DFT results

formula  symmetry  method  calculated smallest direct gap [eV]  experiment
potassium tantalum nitride KTaN₂  #122  evGW0@r2SCAN  3.750  KTaN2 (Pbca): band gap 2.5 eV (powder, diffuse reflectance)
SnGe₄Si  #44  HSE06  0.524  -